TlCu(SO4)(OH) (P21/m): theory against experiment

Volume
- calculated, r2SCAN+U+rVV10: 12.51 Å³/atom
- calculated, r2SCAN+rVV10: 12.52 Å³/atom
- measured: 12.96 Å³/atom (diffraction)